## Si2N2O (Cmc21), at 12 GPa
GW (G0W0 from PBE) results
calculated minimum direct energy gap: 8.128 eV

## PtNa2H4 (No. 139), -1% (001) biaxial strain
DFT (PBEsol) results
calculated minimum direct energy gap: 2.046 eV

## cubic caesium silver antimony chloride, +2.4% (111) biaxial strain
HSE06@PBE results
calculated minimum direct energy gap: 3.247 eV

## ordered Hg0.5Zn0.5S (No. 160)
HSE06@PBE results
calculated minimum direct energy gap: 1.423 eV

## ordered Ga0.25Al0.75N (No. 121), -4.5% (100) biaxial strain
HSE06@PBE results
calculated minimum direct energy gap: 4.423 eV
experimental value: Ga0.25Al0.75N (alloy, P63mc): band gap 5.2 eV (film, doped, 295 K, photoluminescence)

## B1 lithium hydride, P = 10 GPa
HSE06 hybrid DFT results
calculated minimum direct energy gap: 3.892 eV

## wurtzite InN (P63mc)
r2SCAN meta-GGA results
remark: doubtful: the gap is so narrow that the bands may be crossed or inverted
calculated minimum direct energy gap: 0.116 eV
experimental value: band gap 0.7 eV (photoluminescence)

## ordered Mg0.5Cd0.5Te (No. 156)
DFT (PBE) results
calculated minimum direct energy gap: 1.267 eV

## HfSiC2 (No. 160)
DFT (PBE) results
calculated minimum direct energy gap: 1.248 eV

## Ge2Si (No. 141), +2% (001) biaxial strain
GFN1-xTB (tight binding) results
calculated minimum direct energy gap: 0.268 eV

## NaYS2 (sodium yttrium sulfide) (No. 166)
GW (G0W0 from PBE) results
calculated minimum direct energy gap: 4.549 eV

## LiPN2 (No. 122)
r2SCAN meta-GGA results
calculated minimum direct energy gap: 5.298 eV